FeCoPd$_{4}$Ni$_{5}$ (space group Cm)
functional: EAM (force field)
volume: 12.6 Å3/atom

InPd6Te (space group P4/mmm)
functional: optB88-vdW
volume: 17.1 Å3/atom

SrMnNiSi$_{2}$ (space group C2)
functional: PBEsol
volume: 16.4 Å3/atom

AgCu3 (space group Pmmn)
functional: PBEsol
volume: 12.7 Å3/atom

Ag$_{2}$HgSiS$_{3}$Te (space group Cm), -2% biaxial strain in the (010) plane
functional: r2SCAN
volume: 23.9 Å3/atom

PtTaF6 (space group C2/m), -1.2% biaxial strain in the (100) plane
functional: LDA
volume: 13.4 Å3/atom

MgZnO$_{2}$ (space group I-42d), +0.75% biaxial strain in the (001) plane
functional: PBEsol
volume: 11.9 Å3/atom

Mg$_{3}$Pt$_{2}$Al$_{4}$ (space group C2/m)
functional: PBEsol
volume: 16.9 Å3/atom

IrNi$_{4}$ (space group I4/mmm)
functional: PBEsol
volume: 11.2 Å3/atom

monoclinic Y2O3 (space group C2/m), at 5 GPa
functional: SevenNet-0 (machine-learned potential)
volume: 13.6 Å3/atom
lab value: Y2O3 (Ia-3) at ambient pressure: volume = 14.89 Å³/atom (diffraction)

BaSr$_{2}$CaMg$_{4}$Co$_{4}$Cd$_{8}$ (space group I4/mmm)
functional: MACE-MPA-0 (machine-learned potential)
volume: 25.3 Å3/atom

Hf2IrSi2 (space group C2/m)
functional: PBEsol
volume: 16.2 Å3/atom

Cd$_{2}$Sn$_{3}$O$_{8}$ (space group C2/m)
functional: SevenNet-l3i5 (machine-learned potential)
volume: 14.3 Å3/atom

TaNb2Mo3 (space group P2/m)
functional: PET-MAD-S 1.6 (machine-learned potential)
volume: 16.8 Å3/atom

Fe$_{2}$MnPd (space group Fm-3m), at 5 GPa
functional: MS-PBEl
volume: 12.8 Å3/atom

wurtzite HgSe (space group P63mc)
functional: optB88-vdW
volume: 31.2 Å3/atom
lab value: HgSe (F-43m): volume = 27.98 Å³/atom (diffraction)